DFT results

According to r²SCAN, AgIn in P-3m1, trigonal has a volume of 21 Å³ per atom.
According to LAK, CoPt3GeSi3 in Pm has a volume of 15 Å³ per atom.
According to AM05, BN (boron nitride) in P63/mmc, hexagonal has a volume of 5 Å³ per atom. Experimentally, BN (F-43m) has a volume of 5.91 Å³/atom (diffraction).
At the PBE level, Ag3Cd in P63/mmc, hexagonal (-1.5% axial strain in the [0001] direction) shows a volume of 18 Å³ per atom.
According to PBE, C6Hf2NbTi3 in C2/m, monoclinic has a volume of 11 Å³ per atom.
At the PET-OMAD-S (machine-learned potential) level, PdSi2Ti in P21/m, monoclinic shows a volume of 15 Å³ per atom.
According to SevenNet-0+D3(BJ) (machine-learned potential), In2PAs in Pmn21 (+0.5% uniaxial strain along [100]) has a volume of 27 Å³ per atom.
At the PBE+U level, Mn2O6PSb in Cmcm, orthorhombic shows a volume of 14 Å³ per atom.
At the SevenNet-l3i5+D3(BJ) (machine-learned potential) level, InGaN2 in P3m1 shows a volume of 14 Å³ per atom.
At the PBEsol level, WMoO6 in P21 shows a volume of 14 Å³ per atom.
According to MACE-MPA-0 (machine-learned potential), Au7Fe in Im-3m, cubic has a volume of 18 Å³ per atom.
According to PBEsol, ordered Ta0.5Nb0.5C in R-3m, rhombohedral has a volume of 11 Å³ per atom.